DFT results

| Crystal | Space group | System | Method | Remark | Calculated min. direct gap [eV] | experiment |
|---|---|---|---|---|---|---|
| tantalum pentoxide | Cmmm, No. 65 | -1.2% biaxial strain in the (001) plane | HSE06@PBE | - | 4.507 | unstrained Ta2O5 (Amm2): band gap 4.0 eV (powder, diffuse reflectance) |
| PdSeS | Pca2_1, No. 29 | +1.5% biaxial strain in the (001) plane | LAK | doubtful: the gap is so narrow that the bands may be crossed or inverted | 0.834 | unstrained PdSeS (alloy, Pbca): band gap 0.65 eV |
| ordered In0.5Al0.5P | P-4m2, No. 115 | -0.5% uniaxial strain along [110] | HSE06 hybrid DFT | - | 2.336 | In0.5Al0.5P (alloy, F-43m): smallest direct gap 2.69 eV (film, 5 K) |
| Hf2ZrTiS8 | P-42m | at 10 GPa | HSE06 hybrid DFT | - | 1.391 | - |
| K3Sb | P63/mmc | at 1 GPa | GLLB-SC | - | 2.550 | K3Sb (hexagonal, P63/mmc): band gap 1.1 eV (n-type photocathode) |
| BaAl2B2O7 | R32, No. 155 | +3% biaxial strain in the (0001) plane, other dimensions held | HSE06@PBE | - | 6.262 | unstrained BaAl2B2O7 (R32): optical gap 6.19 eV |
| Li2TaNbO6 | I4mm, No. 107 | +1.5% biaxial strain in the (001) plane | DFT (PBE) | - | 1.794 | - |
| InSc3Al2N6 | P3m1, No. 156 | - | HSE06 hybrid DFT | - | 2.752 | - |
| SnSiC2 | P-4m2 | -1.5% biaxial strain in the (110) plane | HSE06@PBE | - | 2.776 | - |
| CaCdZn2O4 | Amm2, No. 38 | +3% biaxial strain in the (010) plane | vdW-DF-C09 | - | 0.666 | - |
| galena (PbS) | Fm-3m | - | r2SCAN+rVV10 | - | 0.579 | smallest direct gap 0.41 eV (rocksalt, 300 K) |
| MoTeSe | R3m | +2% biaxial strain in the (0001) plane | PBE+rVV10L | - | 1.205 | - |